Calculated properties

## SrGeNb2O8 in C2/m, -2% isotropic strain within the (001) plane
PET-OMAD-S (machine-learned potential) results
average volume per atom: 14.6 Å^3/atom

## YScAu2Ge2 in P3m1
BEEF-vdW results
average volume per atom: 20.4 Å^3/atom

## K2BiRuO6 in Fm-3m
r2SCAN results
remark: doubtful
average volume per atom: 14.6 Å^3/atom

## Mg2ZnN2 in I4/mmm, -1% strain applied along the [100] axis
PET-OMAD-S (machine-learned potential) results
average volume per atom: 11.8 Å^3/atom

## In2AlNSb2 in P3m1, at 4 GPa
PET-OMat-S (machine-learned potential) results
average volume per atom: 24.8 Å^3/atom

## Mg2GaSi in C2
PBEsol results
average volume per atom: 19.0 Å^3/atom

## InMnGaF6 in P312, -1.5% isotropic strain within the (0001) plane
AM05 results
average volume per atom: 16.7 Å^3/atom

## Ti6CuPd in Pm-3
HSE06 results
average volume per atom: 15.7 Å^3/atom

## Ac2YTl3Te6 in C2/m
MACE-MPA-0 (machine-learned potential) results
average volume per atom: 39.1 Å^3/atom

## Pb3Hg2Se2Te3 in R3m
PET-OMAD-S (machine-learned potential) results
average volume per atom: 28.8 Å^3/atom

## InNbO4 in Pnc2
SevenNet-l3i5 (machine-learned potential) results
average volume per atom: 12.7 Å^3/atom
observed: InNbO4 (P2/c): volume = 11.96 Å³/atom (diffraction)

## HgIn4P4Se in R3m
HSE06 results
average volume per atom: 26.3 Å^3/atom

## MgCdZn2S4 in I-42m, -1.5% strain applied along the [110] axis
PBEsol results
average volume per atom: 21.2 Å^3/atom

## Rb2Cd2F4BrCl in I4mm, under 2 GPa
WC results
average volume per atom: 21.0 Å^3/atom

## scheelite-type BiAsO4, -1% isotropic strain within the (110) plane
PBEsol results
average volume per atom: 12.5 Å^3/atom
observed: unstrained BiAsO4 (I41/a): volume = 12.58 Å³/atom (diffraction)

## Fr6H2BrCl3 in Cm, -1.5% isotropic strain within the (100) plane
PBEsol results
average volume per atom: 40.3 Å^3/atom

## KCdClBr2 in P2_1/m
PBEsol results
average volume per atom: 30.2 Å^3/atom

## Li2TeI6 in P-31m
HSE06+D3 results
average volume per atom: 36.1 Å^3/atom

## 1T-HfSe2 in P-3m1, -1.2% biaxial strain in the (0001) plane
r2SCAN+D3(BJ)+SOC results
average volume per atom: 24.7 Å^3/atom

## Sr4Te3 in R-3m, +2% strain applied along the [11-20] axis
PET-MAD-S 1.6 (machine-learned potential) results
average volume per atom: 42.3 Å^3/atom

## La2HfZrGe2 in Immm
optB88-vdW results
average volume per atom: 25.2 Å^3/atom

## Pd2AsTe in P-6m2
HISS results
average volume per atom: 19.2 Å^3/atom

## Mg2NiAg3 in R-3m
PBEsol results
average volume per atom: 17.2 Å^3/atom

## Y2Au2Sn in Immm
HSE06 results
average volume per atom: 23.8 Å^3/atom